First-principles data

With DFT (r2SCAN), we obtain for YSc₂N₃ (space group Cmcm) a calculated band-gap energy of 0.40 eV.

With DFT (r2SCAN), we obtain for ordered Si₀.₅Sn₀.₂₅Ge₀.₂₅ (space group P31m) a ρ of 4.267 g/cm^3, an average nearest-neighbor distance ⟨d_NN⟩ of 2.435 Å, a length of lattice vector a of 7.045 Å, a c-axis lattice parameter of 6.723 Å, an average distance from Ge to its 4 nearest neighbors of 2.471 Å and an average distance from Sn to its 4 nearest neighbors of 2.607 Å.

Calculations on Ta₃VNb₂N₆ (space group P31m) with PET-OMat-S (machine-learned potential) yield a formation energy from the elements of -1.13 eV/atom.

Calculations on the (001) surface of zinc tantalate (space group C2) (11.7 Å thick) with HSE06@PBE yield an E_vac − E_VBM of 7.35 eV.

Calculations on a 2D sheet of HfPt₃S₃Te₂Se₃ with DFT-PBE yield a calculated band-gap energy of 0.24 eV.

Calculations on the (010) surface of ordered Hf₀.₅Ti₀.₅Si₂ (space group Amm2) (7.2 Å thick) with DFT-PBEsol yield a work function of 4.54 eV.

With DFT (r2SCAN), we obtain for a neutral Mo-on-Ge antisite in WMoGeSi3 (space group Amm2) (36-atom cell, from the pure elements) (remark: doubtful: it includes the strain energy of another functional's geometry) a formation energy E_f of 2.97 eV.

Calculations on the (100) surface of Te₂Se (space group C2) (10.8 Å thick) with DFT (r2SCAN) yield an E_vac − E_VBM of 4.85 eV.

With DFT-PBEsol, we obtain for hcp lanthanum metal a cell volume per atom of 34.8 Å³ per atom. Experimentally, La (Fm-3m) has a volume of 37.03 Å³/atom (diffraction).

With DFT-PBEsol, we obtain for lead zirconate titanate 50/50 (space group Amm2) a cell volume per atom of 13.4 Å³ per atom.

Calculations on the (100) surface of TiWO₄ (space group I4̄m2) (3.9 Å thick) with DFT-PBEsol yield a D(E) averaged from about 0.2 eV below to about 0.2 eV above E_F of 0.477 states/eV per atom.

Calculations on the (112̄0) surface of AuNiPdSn (space group P3m1) (4.0 Å thick) with DFT-PBE yield a work function of 4.55 eV.

Calculations on neutral Se on the Te site (Se_Te) in ordered CdSe₀.₅Te₀.₅ (space group R3m) (biaxially strained by -1.2% in the (0001) plane ({111} in cubic notation), cell of 28 atoms) with DFT-PBE yield a mean radial displacement of the defect's first coordination shell (positive outward) of -0.132 Å and a max. displacement of host atoms of 0.133 Å.

Calculations on the (110) surface of chalcopyrite AISe (6.4 Å thick) with r²SCAN+D3(BJ)-ATM yield an electron affinity of 4.14 eV.

Calculations on the (001) surface of orthorhombic barium dihydride (15.5 Å thick) with DFT-PBE yield an electron affinity of 1.02 eV.

With DFT-PBE, we obtain for the (100) surface of ordered Hf₀.₅Zr₀.₅N (space group Pmmn) (4.7 Å thick) a D(E) averaged from about 0.2 eV below to about 0.2 eV above E_F of 0.599 states/eV per atom.